Calculated properties

(310)-oriented Ti3Pt7 surface in C2/m, monoclinic by r2SCAN => vacuum work function 4.59 eV
LiGe2N3 in Imm2, orthorhombic by HSE06 => formation enthalpy -0.34 eV/atom
PdAu3 in I4/mmm, tetragonal by r2SCAN+rVV10 => bulk modulus K 173 GPa
YHf3Ir2 in Pmc2_1, orthorhombic by r2SCAN => Wulff shape elongation 1.04, flatness of the equilibrium crystal shape 1.14, Wulff area fraction of the main facet family 19 %, area-averaged γ of the equilibrium crystal shape (ECS) 1.774 J/m², ΔEf (5 nm particle) -0.519 eV/atom, ECS sphericity 0.96
(100)-oriented MgHg3Se4 surface in P-43m, cubic by r2SCAN+rVV10 => semi-local DFT electron affinity (EA) 5.36 eV, semilocal ionisation potential IP = E_vac − EV 5.65 eV
(103)-oriented Y2Ru5Ga9 surface in I4/mmm, tetragonal by r2SCAN => H adsorption energy (r2SCAN) -0.84 eV, O adsorption energy (r2SCAN) -1.89 eV, r²SCAN adsorption energy difference ΔE_H* − ΔE_O* 1.05 eV
(10-10)-oriented zeta-Cu10Sn3 surface in P6_3/m, hexagonal by RPBE => RPBE adsorption energy of O 0.831 eV, energy of adsorption of OOH (GGA-RPBE) 3.51 eV, RPBE-calculated ΔE_ads(O) − ΔE_ads(OOH) -2.68 eV
TiCl in Fm-3m, cubic, spin-unpolarized by r2SCAN => average volume per atom 15.6 Å³/atom
ZnMnSnO4 in P4122, neutral O vacancy by r2SCAN+U => change in total cell magnetization due to one vacancy 0.00 μ_B
CsSmGeSe4 in P2_12_12_1, orthorhombic by HSEsol (remark: 4f levels left out) => calculated bandgap energy 2.56 eV; vs lab value: band gap 2.2 eV (orthorhombic)
(012)-oriented alpha-BaZn2As2 surface in Pnma, orthorhombic by r2SCAN => surface formation energy 0.67 J/m²
Co8RhGe8Te7 in P1, (010) surface by r2SCAN => surface formation energy 0.57 J/m²
SnTe2 in I4/mcm, tetragonal by r2SCAN+rVV10 => density 6.58 g/cm^3, decomposition energy ΔEd (compound minus competing phases) 90 meV atom⁻¹, cohesive energy per atom 2.93 eV/atom, density of states at the Fermi level 0.07 per eV per atom
(001)-oriented FeAl3 surface in P4_2/mnm, tetragonal, spin-unpolarized by r2SCAN+rVV10 (remark: may be polar) => surface formation energy 2.22 J/m²
KMgSbTe3 in P21/m by r2SCAN+rVV10 => rigidity modulus 12 GPa, Young modulus 29 GPa
(110)-oriented orthorhombic Bi2WO6 surface in Pca2_1, orthorhombic by r2SCAN (remark: perhaps lowered by a distortion) => surface formation energy 0.67 J/m²
CdZnO2 in R-3m, rhombohedral by r2SCAN => bulk modulus K 168 GPa
Sr2RuN2 in I4/mmm, tetragonal by r2SCAN+rVV10 => formation enthalpy -0.64 eV/atom
(103)-oriented LaScAu surface in P4/nmm, tetragonal by r2SCAN+rVV10 => surface formation energy 1.26 J/m²
(001)-oriented HfVAs surface in I4/mmm, tetragonal by r2SCAN (remark: on (001), next to Hf) => r2SCAN CH4(g) dissociative chemisorption barrier 0.849 eV, r²SCAN barrier height ΔE‡ for dissociating adsorbed CH4 1.04 eV, ETS for CH4 dissociation in r2SCAN 0.85 eV, E_ads(dissociated CH4, adjacent fragments, r2SCAN) -0.25 eV
Nb5Si3 in I4/mcm, tetragonal by PBEsol => average volume per atom 15.8 Å³/atom; vs lab value: volume 16.03 Å³/atom (diffraction)
HgSnBi2 in Pmmn, orthorhombic by PBEsol => calculated bandgap energy 0.00 eV
(10-10)-oriented La5MgIn3 surface in P6_3/mcm, hexagonal by RPBE => RPBE adsorption energy of H -0.80 eV, energy of adsorption of OH (GGA-RPBE) -2.09 eV, RPBE-calculated ΔE_ads(H) − ΔE_ads(OH) 1.30 eV
langasite-type La3Ga5SnO14 by HSE06 => calculated smallest direct gap 5.27 eV, bandgap calculated with spin–orbit coupling (SOC) 5.16 eV; vs lab value: band gap 4.6 eV (langasite family)